First-principles data

| Crystal | Symmetry | Case | experiment | Functional | Remark | Mean atomic volume [Å³/atom] |
|---|---|---|---|---|---|---|
| TlCdRhCl6 | P312 | +0.5% biaxial strain in the (10-10) plane | - | DFT (PBEsol) | - | 27.6 |
| Ga3AlNAs3 | Pm, monoclinic | biaxial ε∥ = -0.5%, (001) plane | - | HSE06 hybrid DFT | - | 19.0 |
| Ba3SiO | Imma, orthorhombic | at 1.5 GPa | - | r2SCAN meta-GGA | - | 29.8 |
| HgAg2SiS4 | I-42m, tetragonal | - | - | r2SCAN meta-GGA | - | 22.4 |
| PdSn2 | Fm-3m | -3% uniaxial strain along [001] | unstrained PdSn2 (I41/acd): volume 21.37 Å³/atom (diffraction) | HSE06 hybrid DFT | - | 22.5 |
| ordered HgS0.5Se0.5 | P-4m2, tetragonal | - | - | PET-MAD-S 1.6 (machine-learned potential) | - | 27.9 |
| barium osmium oxide BaOsO3 | Pm-3m, cubic | at 8 GPa | - | r2SCAN+SOC | - | 12.5 |
| Ba4N2HBr | R-3m, rhombohedral | - | - | r2SCAN meta-GGA | - | 26.7 |
| barium nickel arsenide BaNiAs | P-6m2, hexagonal | - | - | HSE06 hybrid DFT | - | 23.8 |
| WSi2C3 | Imm2 | - | - | BEEF-vdW | - | 11.4 |
| Nb-Mo compound Nb5Mo3 | P4/mmm, tetragonal | - | - | r2SCAN meta-GGA | - | 17.0 |
| barium tantalum tin oxide Ba2TaSnO6 | P4/mmm, tetragonal | uniaxial strain ∥ [110]: +1.5% | - | MACE-MPA-0 (machine-learned potential) | - | 15.2 |
| CsYRuH6 | F-43m | - | - | DFT (PBEsol) | - | 12.4 |
| NbAu2 | I4/mmm | - | NbAu2 (P6/mmm): volume 16.89 Å³/atom (diffraction) | DFT (PBEsol) | - | 17.1 |
| PbZn4S4Te | R3m | - | - | r2SCAN+rVV10 | - | 23.4 |
| scandium tin phosphide Sc2SnP | Cmcm, orthorhombic | - | - | HISS | - | 21.2 |
| Ga5Al2P3Sb4 | R3m | - | - | PET-OMAD-S+D3(BJ) (machine-learned potential) | - | 24.0 |
| Al2Ga2PAs2Sb | P1, triclinic | - | - | SevenNet-0+D3(BJ) (machine-learned potential) | - | 23.3 |
| BiGaO2S | P4mm, tetragonal | - | - | DFT (PBEsol) | - | 16.0 |
| zinc cadmium selenide Zn2CdSe3 | Cmc21, orthorhombic | - | - | DFT (PBEsol) | - | 24.1 |
| magnesium strontium oxide Mg2SrO3 | P-3m1, trigonal | - | - | r2SCAN meta-GGA | - | 11.7 |
| Hf-Sc-Ru-Ga compound Hf5ScRu4Ga2 | I4/mmm, tetragonal | - | - | OFR2 | - | 16.9 |
| Pd-Ni-Ag-In compound PdNiAgIn2 | P3m1, trigonal | - | - | DFT-LDA | - | 17.2 |
| GaBP2 | P3m1, trigonal | - | - | r2SCAN meta-GGA | - | 15.8 |
| wurtzite GaN | P63mc, hexagonal | biaxial ε∥ = +1%, (11-20) plane | unstrained GaN (P63mc): volume 11.52 Å³/atom (diffraction) | PET-MAD-S 1.6 (machine-learned potential) | - | 11.5 |
| PbHfO3 | P21/m | - | PbHfO3 (Pbam): volume 14.10 Å³/atom (100 K, diffraction) | DFT (PBEsol) | - | 14.8 |
| barium yttrium oxide Ba2YO4 | I4/mmm, tetragonal | - | - | vdW-DF2 | - | 19.7 |
| Ta-Ir-Al compound TaIr3Al2 | P4/mmm, tetragonal | - | - | DFT (PBEsol) | - | 14.1 |
| SeS2 | C2, monoclinic | - | - | BEEF-vdW | doubtful: it relaxed to a cell whose proportions differ from the given one's by over 8% | 32.1 |
| SiSe | P-1, triclinic | - | - | r2SCAN+D3(BJ) | - | 26.1 |
| silver thallium bismuth oxide Ag3Tl2BiO6 | C2/m, monoclinic | - | - | PET-OMAD-S (machine-learned potential) | - | 16.7 |
| silver cadmium indium sulfide AgCd2InS4 | I-42m, tetragonal | - | - | r2SCAN+D3(BJ) | - | 24.6 |